Computed values

At the PET-OMat-S (machine-learned potential) level, a Si substitutional on Al in scandium orthoaluminate [#161] (site fraction 1/8) shows an energy of substitution of 1.93 eV.

According to PBE, a N substitutional on O in scheelite-type calcium molybdenum oxide [#88] (6.25% N doping) has a calculated widest DOS gap near the Fermi level EF of 2.158 eV and a calculated energy of the lowest unoccupied state relative to the highest occupied state of 0.476 eV. Experimentally, undoped CaMoO4 (I41/a) has a band gap of 4.76 eV (single crystal, optical absorption edge).

According to PBEsol, the (100) facet of ordered Sc₀.₆In₀.₄N [#12] (slab thickness = 9.2 Å) has a work function of 5.16 eV.

According to PW91, B2 MgRh has a mean carrier speed at the Fermi energy of 6.128 10⁵ m/s.

At the PET-OMat-S (machine-learned potential) level, the (100) facet of Ni₂GaAs [#31] (slab thickness = 3.5 Å) shows a surface energy γ of 0.92 J m⁻².

According to HSE06@PBE, the (001) facet of lithium indate [#141] (slab thickness = 7.1 Å) has a CBM depth below vacuum of 4.25 eV.

At the LDA level, the (11-20) facet of VTiCN [#160] (slab thickness = 4.4 Å) shows a surface energy γ of 3.48 J m⁻².

According to PBE, a Mg substitutional on Ti (site 2 of 2) in WTi₃C₄ [#166] (site fraction 1/12) has an energy of substitution of 3.81 eV.

At the r²SCAN+D3(BJ)-ATM level, an ultrathin sheet of TiGePTe₂ [#160] (3L) shows a N(E) within ~0.2 eV of EF of 0.384 states/eV per atom.

According to r2SCAN, the (110) facet of lithium gallium diselenide [#122] (slab thickness = 10.4 Å) has a CBM depth below vacuum of 3.45 eV.

At the PBEsol level, a Fe substitutional on Pt in PtCo₂Ni [#156] (25% Fe doping) shows a lattice constant a of 2.562 Å, a lattice constant c of 8.129 Å, an average distance from the dopant site to its 12 nearest neighbors of 2.581 Å and a volume change per atom of -2.738 %.

At the HSEsol level, the (11-20) surface of KNaI2 [R-3m] (4.7 Å film) shows a calculated Eg^dir of 4.614 eV.